In experiments on SrMnO3 (4H hexagonal perovskite, P63/mmc), the band gap is 2.5 eV (film, UV-Vis transmission). At the DFT (PBEsol) level, SrMnO$_3$ [C222$_1$, No. 20] (+3% (001) biaxial strain) (remark: not the ground state) shows a theoretical band gap of 0.54 eV. According to HSE06@PBE, ZrGe2SiO8 [C2] has a theoretical smallest direct gap of 6.319 eV. At the DFT (PBEsol) level, MgZn$_2$O$_3$ [Cm, No. 8] (Cm-type order, 44% pairs of dissimilar atoms) shows a volume of 11.8 Å³/atom. According to DFT (PBE), CoPd$_2$Pt [Cm, No. 8] has a volume of 14.5 Å³/atom. According to DFT (PBEsol), Sn$_2$P [I4$_1$/amd, No. 141] has a volume of 22.8 Å³/atom. According to PBE+U, hexagonal CsFeF$_3$ [P6$_3$/mmc, No. 194] has a theoretical gap between filled and empty bands at the mesh's k-points, which can be wider than the band gap (0 if under 0.1 eV) of 3.45 eV. According to DFT (PBEsol), WMoIrPt [Pmm2] has a volume of 14.8 Å³/atom. According to r2SCAN meta-GGA, 1T-HfS$_2$ (shear strain of +1.12% between the [1-100] and [11-20] directions) has a theoretical smallest direct gap of 2.143 eV. According to DFT (PBE), W2MoGeSi5 [Cm] has a shortest distance from Si to its first shell of neighbours of 2.595 Å and a longest distance from Si to its first shell of neighbours of 2.711 Å. According to r2SCAN meta-GGA, KBiTe$_2$ [R-3m, No. 166] (-0.8% (0001) biaxial strain) has a lowest optical phonon at the zone centre (negative if imaginary) of 61.00 cm⁻¹, a mean electronic relative permittivity of 10.14 and a long-wavelength refractive index (mean over directions) of 3.185. At the DFT (PBEsol) level, B1 LiCl (remark: doubtful) shows a hole mass (harmonic mean over directions) of 1.108 m_e. At the DFT (PBEsol) level, Mg2CdZnS4 [Cm] shows a formation energy of -1.06 eV/atom. According to PET-OMAD-S (machine-learned potential), Hf2ZrTiO8 [I-42m] (-2% uniaxial strain along [110]) has a volume of 10.8 Å³/atom. At the r2SCAN meta-GGA level, Ba$_2$FeNbO$_6$ [P4/mmm, No. 123] (+3.6% strain along the [001] axis, no transverse cell relaxation) (remark: not the ground state) shows a magnetic moment of 0.47 μB/atom. At the PBE0 level, orthorhombic SiS$_2$ [Ibam, No. 72] shows a theoretical band gap of 4.34 eV. At the DFT (PBE) level, ordered Ta$_{0.5}$Nb$_{0.5}$C [P-6m2, No. 187] (+1.5% (0001) biaxial strain) shows a lattice constant a of 3.101 Å, a lattice constant c of 11.45 Å, a density of 10.38 g/cm³, a mean distance to the nearest neighbour of 2.287 Å, a shortest distance from Ta to its first shell of neighbours of 2.284 Å and a longest distance from Ta to its first shell of neighbours of 2.295 Å.